With r²SCAN, we obtain for Y3Au4Si4 [Immm] a cell volume per atom of 19.7 Å³ per atom. Calculations on NdPd2Si [Pnma, orthorhombic] with r²SCAN yield a cell volume per atom of 18.5 Å³ per atom. With r²SCAN, we obtain for K3NaCu2H6 [P-3m1, trigonal] a cell volume per atom of 17.4 Å³ per atom. Calculations on ZrV2B4 [Immm, orthorhombic] with r²SCAN yield a cell volume per atom of 9.6 Å³ per atom. Calculations on HfTa2Co9 [R-3m] with r²SCAN yield a cell volume per atom of 12.7 Å³ per atom. Calculations on Ta2V [Cmcm, orthorhombic] with r²SCAN yield a cell volume per atom of 16.7 Å³ per atom. With r²SCAN, we obtain for Sc3Co4Ga2 [C2/m, monoclinic] a cell volume per atom of 16.0 Å³ per atom. Calculations on CsCu3Zn2V2O10Cl [C2, monoclinic] with r²SCAN yield a cell volume per atom of 15.6 Å³ per atom. Calculations on GaPaTe [I4/mmm, tetragonal] with r2SCAN+rVV10 yield a cell volume per atom of 24.7 Å³ per atom. With r2SCAN+rVV10, we obtain for Ag3PtBr6F2 [C2/m] a cell volume per atom of 23.2 Å³ per atom. With r2SCAN+rVV10, we obtain for Ra4Fe2S4I5 [I4/m, tetragonal] a cell volume per atom of 34.4 Å³ per atom. Calculations on Sc5Bi4 [I4/m, tetragonal] with r2SCAN+rVV10 yield a cell volume per atom of 29.5 Å³ per atom. With r²SCAN, we obtain for turquoise (CuAl6(PO4)4(OH)8·4H2O) a cell volume per atom of 8.3 Å³ per atom. With r²SCAN, we obtain for Ba2NpRuO6 [Fm-3m, cubic] a cell volume per atom of 14.4 Å³ per atom. Calculations on Sr3Zn6Sn5 [Pmmn, orthorhombic] with r²SCAN yield a cell volume per atom of 24.4 Å³ per atom. Calculations on Cu12Ga3Si [P4/mmm, tetragonal] with r²SCAN yield a cell volume per atom of 12.0 Å³ per atom. With r²SCAN, we obtain for Ba4SrIr3O12 [C2/m, monoclinic] a cell volume per atom of 15.3 Å³ per atom. Calculations on UMn4Al8 [I4/mmm, tetragonal] with r²SCAN yield a cell volume per atom of 15.6 Å³ per atom. In the lab, it shows a volume of 15.17 Å³/atom (diffraction). Calculations on Au2SCl2 [P-1, triclinic] with r2SCAN+rVV10 yield a cell volume per atom of 22.2 Å³ per atom. Calculations on Tl2BaSn2S4 [C2/m, monoclinic] with r2SCAN+rVV10 yield a cell volume per atom of 29.3 Å³ per atom. With r²SCAN, we obtain for Hf4Fe5Al [P4/mmm] a cell volume per atom of 15.0 Å³ per atom. Calculations on C32H20Br4N6NiS4 [P-1] with r2SCAN+rVV10 yield a cell volume per atom of 12.3 Å³ per atom. Calculations on Rb2(N3)Br [P4/mbm] with r2SCAN+rVV10 yield a cell volume per atom of 23.2 Å³ per atom. With r2SCAN+U+rVV10, we obtain for Cs2RbFeCl6 [Fm-3m, cubic] a cell volume per atom of 31.9 Å³ per atom. Calculations on La2Pd2O5 [P4_2/m, tetragonal] with r²SCAN yield a cell volume per atom of 14.1 Å³ per atom. As measured, it has a volume of 14.05 Å³/atom (diffraction). With r2SCAN+rVV10, we obtain for Rb2TlMg2Br7 [I4/mmm, tetragonal] a cell volume per atom of 31.4 Å³ per atom. With r²SCAN, we obtain for SrMg2AgAu4 [R-3m] a cell volume per atom of 21.4 Å³ per atom. Calculations on CaPt2Si2 [I4/mmm] with r²SCAN yield a cell volume per atom of 18.0 Å³ per atom. With r²SCAN, we obtain for Tl3B3S10 [P-1, triclinic] a cell volume per atom of 22.5 Å³ per atom. Measurements on it find a volume of 21.79 Å³/atom (diffraction). With r²SCAN, we obtain for Zr3Ti2Al4 [C2/m, monoclinic] a cell volume per atom of 18.8 Å³ per atom. Calculations on Zr4Ru3Cu [Pmmm] with r²SCAN yield a cell volume per atom of 17.3 Å³ per atom. Calculations on Au2Ga2Sn [P6_3/mmc, hexagonal] with r²SCAN yield a cell volume per atom of 20.4 Å³ per atom.